r²SCAN+rVV10 run on ThP2 (P4/nmm), (111) surface finished: surface energy γ = 0.8 J/m²
r²SCAN run on dilithium tetrachlorozincate (Cmmm, No. 65) finished: cell volume per atom = 19 A^3/atom [expt.: Li2ZnCl4 (Fd-3m): volume 19.77 Å³/atom (diffraction)]
r²SCAN run on Nb5Ge3 (P63/mcm), interstitial He finished: E_b of one added He atom = -1.90 eV, relaxation volume of one He interstitial = 3.7 Å^3, change in total magnetic moment of the cell on adding one He atom = 0.00 μ_B
PBE run on AlPt (Cmcm, No. 63) finished: ΔH_f = -0.8 eV/atom [expt.: AlPt (P213): formation enthalpy -47.95 kcal/mol (298 K)]